Computed values

Compound; Symmetry; Theory; Remark; Volume [Å3/atom]; lab value
Nb2O5 (niobium pentoxide); Pmmn; DFT-PBEsol; -; 14; Nb2O5 (C2/c): volume 11.91 Å³/atom (diffraction)
hexagonal tungsten disilicide; P6_422; DFT-PBE; -; 14; WSi2 (I4/mmm): volume 13.48 Å³/atom (diffraction)
WTiO4; P2/c; DFT-PBE; -; 11; -
WTeSe; Pm; r2SCAN+rVV10; -; 23; -
Ga2Al2As3Sb; Pmm2; PET-OMAD-S (machine-learned potential); -; 24; -
SnPbSi2Ge4; I-4; DFT-PBEsol; -; 25; -
Sc3InSi4O14; C2; DFT-PBEsol; -; 12; -
Sr2CuO3 (distrontium cuprate); Immm; DFT-PBE; -; 15; volume 14.54 Å³/atom (diffraction)
CdAs; Pbca; DFT-PBE; -; 25; -
Co2Cr3FeO8; R-3m; rigid-ion Morse (force field); not the ground state; 10; -
SnGeSi6C8; Cm; PET-MAD-S 1.6 (machine-learned potential); -; 11; -
PdTe2 (palladium ditelluride); Pa-3; MACE-MPA-0 (machine-learned potential); -; 25; PdTe2 (P-3m1): volume 23.90 Å³/atom (113 K, diffraction)
MnFeAl2F10; C2/m; DFT-PBEsol; -; 12; -
ZnSnCTe; R3m; MACE-MPA-0 (machine-learned potential); -; 22; -
Ni2Cu3Al5; Cm; PET-OMat-S (machine-learned potential); -; 13; -
InTe; C2/m; SevenNet-0 (machine-learned potential); doubtful: it relaxed to a cell whose proportions differ from the given one's by over 8%; 31; InTe (Fm-3m): volume 29.22 Å³/atom (diffraction)